compound	space group	method	mean atomic volume [Å3/atom]	experimental value
alpha-cristobalite SiO₂	-	hybrid DFT (HSE06)	15.1	volume = 14.27 Å³/atom (diffraction)
InGa₂₆N₂₇	Fm3̄m, cubic	r2SCANh	9.4	-